DFT results

Calculations on Ni2CoSi6 (Immm, no. 71) (uniaxially strained by -1.5% along [100]) with MACE-MPA-0 (machine-learned potential) yield a volume of 13.2 Å³/atom. With PET-MAD-S 1.6 (machine-learned potential), we obtain for Cu2O (Pn-3m, no. 224) (biaxially strained by +1.6% in the (110) plane) a lowest optical phonon at the zone centre (negative if imaginary) of 60.70 cm⁻¹. Calculations on Pb3S2Se (P-3m1) (-0.75% uniaxial strain along [0001]) with DFT (PBEsol) yield a mean transverse strain of 0.264 %. Calculations on AlScO3 (R3c, no. 161) (biaxially strained by +1.6% in the (0001) plane) with rigid-ion Morse (force field) yield an energy relative to the unstrained cell of 7.505 meV/atom and a mean in-plane stress, positive in tension of 7.356 GPa. When GaP (sphalerite, F-43m) is measured, the formation enthalpy is -24.9 kcal/mol, or -0.54 eV/atom (298 K, from cell with black phosphorus, emf). With PET-OMat-S (machine-learned potential), we obtain for GaP (P-6m2, no. 187) (remark: doubtful: it includes the strain energy of another functional's geometry) a formation energy of 0.02 eV/atom. Calculations on ordered Sn0.4Ge0.6S0.2Se0.8 (Cm, no. 8) (biaxially strained by +1% in the (001) plane) with PET-OMat-S (machine-learned potential) yield a volume of 25.5 Å³/atom. Measurements on CrSi2 (P6222) find a highest zone-centre phonon of 456 cm⁻¹ (the highest Raman-active mode, at 295 K, by Raman spectroscopy, on a single crystal). With DFT (PBEsol), we obtain for C40 CrSi2 (uniaxially strained by +2.4% along [0001]) (remark: without LO-TO splitting) a highest zone-center phonon of 468 cm-1. In the lab, unstrained SiC (alpha, wurtzite, P63mc) shows an electron mass of 0.6 m_e (300 K). With DFT (r2SCAN), we obtain for 14H-SiC (P3m1, no. 156) (biaxially strained by +1.5% in the (10-10) plane) an electron effective mass of 0.46 m_e. Calculations on Ge8S3Se4Te (Pm) (+1.5% shear strain between [001] and [010]) with rev-vdW-DF2 yield an electron effective mass of 0.24 m_e. With DFT (PBE), we obtain for ordered Ta0.25Nb0.75P (Cmmm, no. 65) a formation energy of -0.59 eV/atom. With DFT (PBEsol), we obtain for ordered Ba0.5Sr0.5Zr0.5Ti0.5O3 (Pmm2, no. 25) (uniaxially strained by +1.5% along [001]) an electron effective mass of 0.63 m_e. With PBE+U, we obtain for Na7GdIn4 (C2221) a magnetic moment of 0.69 μB/atom. With HSE06@PBE, we obtain for LuCsC2O6 (C2/c, no. 15) a calculated band gap of 6.55 eV. Calculations on CdInLi2 (Fm-3m, no. 225) with DFT (PBEsol) yield a volume of 17.8 Å³/atom. Calculations on LuCaNH2 (P-6m2, no. 187) with PBE0 (remark: doubtful: the step to a band edge, which was taken from another method's bands, may not hold here) yield a calculated smallest direct gap of 1.615 eV. Experiment gives unstrained AgSrAs (P63/mmc) a volume of 24.55 Å³/atom (diffraction). Calculations on AgSrAs (P6_3/mmc, no. 194) (uniaxially strained by -1.2% along [1-100]) with DFT (LDA) yield a volume of 23.1 Å³/atom. Calculations on Ga6O (R-3m, no. 166) with MACE-MPA-0 (machine-learned potential) yield a lowest optical phonon at the zone centre (negative if imaginary) of 63.57 cm⁻¹. Calculations on ZrHf2SSe5 (P3m1, no. 156) (+1.6% (0001) biaxial strain, out-of-plane dimension fixed) with MACE-MPA-0+D3(BJ) (machine-learned potential) yield an energy relative to the unstrained cell of 4.917 meV/atom and a mean in-plane stress, positive in tension of 1.988 GPa. With MACE-MPA-0 (machine-learned potential), we obtain for ordered Ti0.5Zr0.5O2 (R-3m, no. 166) a volume of 10.4 Å³/atom. With PBE+D3(BJ), we obtain for InCuI4 (P-3m1, no. 164) a formation energy of -0.50 eV/atom. With PET-OMat-S (machine-learned potential), we obtain for Al4TaTi (F222, no. 22) a lowest optical phonon at the zone centre (negative if imaginary) of -52.76 cm⁻¹. Calculations on NbW3CN3 (Cm) with DFT (PBE) yield a volume of 10.5 Å³/atom. Calculations on Pd3Ni4Ge4Si (I4mm) with LAK yield a density of states within about 0.4 eV of the Fermi level of 0.382 states/eV per atom. Experiment gives CdS (F-43m) a volume of 24.81 Å³/atom (diffraction). With Stillinger-Weber (force field), we obtain for CdS (R3m, no. 160) a volume of 24.8 Å³/atom.